CsBrF6 (space group R-3, No. 148), -1.5% uniaxial deformation along [0001] by PBE+D3(BJ) → theoretical band gap 4.0 eV
V12LaB6 (space group R-3m, No. 166) by PBE → ΔHf -0.2 eV per atom
SnMgO2 (space group P4mm, No. 99) by r2SCAN → theoretical minimum direct band gap 2.327 eV
NbErO4 (space group Cmmm, No. 65) by PBE0 → maximum spin magnetic moment on a single atom 2.953 μB
CdSiAs2 (space group Aem2, No. 39) by PET-OMAD-S (machine-learned potential) → ΔHf -0.1 eV per atom [experiment: CdSiAs2 (I-42d): formation enthalpy = -74.5 kJ/mol]
Heusler MnFe2Al (space group Fm-3m) by LDA (remark: not the ground state; doubtful) → DOS near EF (about ±0.2 eV) 0.633 states/eV per atom, degree of spin polarisation around EF 86.61 %
GeWS2Te2 (space group P3m1, No. 156) by rev-vdW-DF2 → volume 22 Å³ per atom
W2Ta (space group Fmmm, No. 69) by EAM (force field) → volume 16 Å³ per atom
Sc3PO7 (space group R3m, No. 160) by PBEsol → directionally averaged hole effective mass (harmonic mean) 2.886 mₑ
WPbS2Se2 (space group P2/m, No. 10), +0.8% uniaxial deformation along [001] by rev-vdW-DF2 → unit cell dimension a 5.643 Å, unit-cell edge length b 3.372 Å, c-axis lattice parameter 7.336 Å, mass density 7.367 g/cm^3, average nearest-neighbor distance 2.527 Å, smallest first-neighbour distance of tungsten 2.420 Å
AlGa2YO6 (space group Cm, No. 8) by HSE06 → theoretical minimum direct band gap 4.782 eV
ordered Sn0.75Si0.25O2 (space group C2/m, No. 12), biaxial ε∥ = -0.5%, (001) plane by r2SCAN → unit cell dimension a 9.073 Å, unit-cell edge length b 6.135 Å, c-axis lattice parameter 4.695 Å, mass density 6.510 g/cm^3, average nearest-neighbor distance 1.897 Å, smallest first-neighbour distance of tin 2.000 Å
AlGaInP3 (space group Cm, No. 8) by GFN1-xTB (tight binding) (remark: without LO-TO splitting) → top zone-centre optical mode 396 cm⁻¹
Zn3PAs (space group Cmme) by PET-MAD-S 1.6 (machine-learned potential) → GH 34.58 GPa, Young's modulus (Voigt–Reuss–Hill average) 89.60 GPa
SnTi2Ba3O9 (space group Cmmm, No. 65), +1.2% uniaxial deformation along [100] by r2SCAN+D3(BJ)-ATM → strain energy per atom 1.665 meV/atom, uniaxial normal stress (compression negative) 3.375 GPa
LaRu3Si2 (space group P6/mmm), -1% biaxial strain in the (10-10) plane by PBEsol → c-axis lattice parameter 3.538 Å, mass density 8.536 g/cm^3, average nearest-neighbor distance 2.538 Å, smallest first-neighbour distance of lanthanum 3.231 Å, maximum distance from La to its first-shell neighbors 3.538 Å, out-of-plane strain normal to (10-10) 0.973 % [experiment: unstrained LaRu3Si2 (P6/mmm): a = 5.676, c = 3.558 Å (powder XRD at room temperature)]